Computed values

SrCuF4 in I4/mcm
functional: HSE06
remark: without scattering by spins
HSE06 lattice thermal conductivity in the a direction at 300 K from the phonon BTE: 3.49 W m⁻¹ K⁻¹
b-axis lattice thermal conductivity at 300 K (HSE06, phonon BTE): 3.49 W m⁻¹ K⁻¹
lattice thermal conductivity along the c axis at 300 K (BTE, HSE06): 3.64 W m⁻¹ K⁻¹
average lattice thermal conductivity without isotope scattering at 300 K from the Boltzmann transport equation using HSE06: 3.54 W m⁻¹ K⁻¹
lattice thermal conductivity along the most conductive direction at 300 K from the Boltzmann transport equation with HSE06: 3.64 W m⁻¹ K⁻¹

Y5Zn2Sb in I4/mcm
functional: r2SCAN
cell volume per atom: 26.2 A^3/atom

HfZr2Ni in Cmcm
functional: r2SCAN
shear modulus μ: 39 GPa
elastic modulus (E): 104 GPa

CaNi3 in R-3m, (0001) face, sites: 1
functional: RPA, on RPBE's structures
adsorption energy of CO in the random phase approximation: -2.00 eV

Al4SiC4 in P63mc
functional: a calculation of effective masses (r²SCAN on HSE06's structure, without spin-orbit coupling)
energy separation between the CBM and the opposite-spin conduction band edge: 0.00 eV
energy separation to the next conduction band at the CBM: 0.27 eV
minimum VB1–VB2 splitting over states near the VBM: 0.00 eV
hole effective mass in the lightest direction: 1.70 mₑ
effective hole mass mh* along the direction of largest mass: 16.91 mₑ
magnitude of the exchange splitting of the valence band edge: 0.00 eV

Pd2NbAl in P4/mmm, (102) face
functional: r2SCAN
electron work function: 4.80 eV

pyrochlore Lu2Ti2O7 in Fd-3m
functional: HSE06
magnetic moment: 0.00 Bohr magnetons per atom

SrNdGaO4 in I4mm, (101) face
functional: r2SCAN
remark: may be polar
surface energy: 1.31 J m-2

Ni4Ge3Si in P21/m, (103) face, non-spin-polarized
functional: r2SCAN
surface energy: 1.66 J m-2

ZnAuGaS3 in P1
functional: r²SCAN+rVV10
magnetic moment: 0.00 Bohr magnetons per atom

ScCu3 in Pmmn
functional: r2SCAN
cell volume per atom: 13.9 A^3/atom

AgZn2GaSe4 in I-42m, (110) face
functional: r²SCAN+rVV10
surface energy: 0.51 J m-2

TaNi6In in P63/mmc
functional: r²SCAN+rVV10
density: 11.11 g/cm^3
cohesion energy: 5.21 eV/atom
density of states at the Fermi energy: 0.182 per eV per atom

wolframite-type MgWO4, (010) face
functional: r2SCAN
IP: 7.31 eV

Zr3Si in P42/n
functional: r2SCAN
minimum directional plasma frequency: 1.38 eV
maximum directional plasma frequency ωp,max: 1.72 eV
a-axis plasma energy ħω_p: 1.38 eV
b-axis plasma frequency: 1.38 eV
unscreened plasma frequency along c: 1.72 eV
root-mean-square band velocity at EF: 1.29 10⁵ m/s

colquiriite-type LiCaCrF6
functional: HSE06
remark: without scattering by spins
HSE06 lattice thermal conductivity in the a direction at 300 K from the phonon BTE: 3.78 W m⁻¹ K⁻¹
b-axis lattice thermal conductivity at 300 K (HSE06, phonon BTE): 3.78 W m⁻¹ K⁻¹
lattice thermal conductivity along the c axis at 300 K (BTE, HSE06): 3.74 W m⁻¹ K⁻¹
average lattice thermal conductivity without isotope scattering at 300 K from the Boltzmann transport equation using HSE06: 3.78 W m⁻¹ K⁻¹
lattice thermal conductivity along the most conductive direction at 300 K from the Boltzmann transport equation with HSE06: 3.78 W m⁻¹ K⁻¹

SrW2O6 in C2/m, start: r²SCAN
functional: G0W0 from r²SCAN
minimum direct G0W0 band gap (r2SCAN starting point): 3.15 eV
r2SCAN-based G0W0 direct–fundamental gap difference: 0.09 eV

Sr2Nb5O9 in P4/mmm
functional: r2SCAN
ΔHf: -2.79 eV/atom

Hf2GaN in P63/mmc
functional: Eliashberg theory (on r²SCAN's linear response, with PBEsol's spin-orbit correction)
r2SCAN electronic specific heat coefficient γ, including any spin-orbit correction: 3.91 mJ/(mol K²)
anisotropic Eliashberg Tc (r2SCAN, with any spin-orbit correction): 0.5 K
electron-phonon coupling constant λ: 0.40
superconducting critical temperature Tc from the isotropic Eliashberg equations: 0.3 K
r2SCAN London penetration depth λL in the clean limit, including any SOC correction: 56 nm
r2SCAN superconducting coherence length in the clean limit, including any spin-orbit correction: 1759 nm

KSnIO6 in P312
functional: HSE06
calculated smallest valence-to-conduction band separation at the same k-point: 4.43 eV
density: 4.35 g/cm^3
E_compound − E_competing phases: 25 meV per atom

MoAlB MAB phase in Cmcm
functional: r²SCAN with spin-orbit coupling
signed inversion gap at the r2SCAN level (positive if normal, negative if inverted): -0.32 eV

Ga2Te5 in C2/m
functional: HSE06
calculated smallest valence-to-conduction band separation at the same k-point: 1.22 eV
observed: Ga2Te5 (I4/m): smallest direct gap 1.36 eV (film, optical absorption corrected for scattering)

In2Sn3Bi2 in Pnnm
functional: r²SCAN+rVV10
Ep,mid/Ep,max of the three principal plasma energies: 0.75
integrated solar absorptance A_sol of an optically flat surface: 17 %
visible light transmittance of a film 200 nm thick: 0.00 %
plasmonic figure of merit −ε′/ε″ at 555 nm: 1.60
reflectance at 555 nm: 83 %
polarization contrast in reflectance at 555 nm: 7 points

CuV6O15 in P1
functional: r²SCAN+U
shear modulus μ: 45 GPa
elastic modulus (E): 115 GPa

TmMn6Sn6 in P6/mmm
functional: Meep, on r²SCAN
ER of the wire-grid polarizer (WGP) at 193 nm: 17.3 dB
transmission of the wire grid at 193 nm: 32 %

Tl3NbS4 in I-43m
functional: the Bethe-Salpeter equation for an X-ray absorption spectrum (on r²SCAN's bands)
BSE absorption cross-section at the first S K-edge peak: 0.28 Mb

zinc-blende CdTe in F-43m
functional: a fit to the RPA's screening (on r²SCAN's bands)
inverse screening radius: 1.13 Å⁻¹

langasite-type La3Ga5HfO14, temperature: 300
functional: Boltzmann equation in PBEsol
mean κL at 300 K (BTE, PBEsol): 1.21 W m⁻¹ K⁻¹
lattice thermal conductivity along the least conductive direction at 300 K (BTE, PBEsol): 1.09 W m⁻¹ K⁻¹
ratio of κph in the most conductive direction to that in the least conductive (300 K, Boltzmann equation, PBEsol): 1.34
mean frequency-normalised phonon broadening at 300 K from Boltzmann transport with the PBEsol functional: 4.58 %
ratio of off-diagonal to total phonon thermal conductivity at 300 K in a PBEsol BTE calculation: 46.23 %

SrHfGeO5 in C2/c
functional: HSE06
HSE06 lattice thermal conductivity in the a direction at 300 K from the phonon BTE: 3.04 W m⁻¹ K⁻¹
b-axis lattice thermal conductivity at 300 K (HSE06, phonon BTE): 2.54 W m⁻¹ K⁻¹
lattice thermal conductivity along the c axis at 300 K (BTE, HSE06): 2.70 W m⁻¹ K⁻¹
MFP below which phonons contribute 50% of κ_lat at 300 K (HSE06, BTE): 11.0 nm
average lattice thermal conductivity without isotope scattering at 300 K from the Boltzmann transport equation using HSE06: 2.95 W m⁻¹ K⁻¹
Γ_4ph/Γ_total of heat-carrying modes (300 K, BTE, HSE06): 12.8 %

La3In5O12 in Ia-3d
functional: r²SCAN0
calculated smallest valence-to-conduction band separation at the same k-point: 4.84 eV
calculated band gap in the presence of spin-orbit coupling: 4.83 eV
density: 6.69 g/cm^3
E_compound − E_competing phases: 47 meV per atom

Y4TiN5 in I4/mmm
functional: r2SCAN
cell volume per atom: 13.7 A^3/atom

Pt2AlO6 in P42/mnm
functional: r2SCAN
remark: the magnetic order is undecided
magnetic moment: 0.08 Bohr magnetons per atom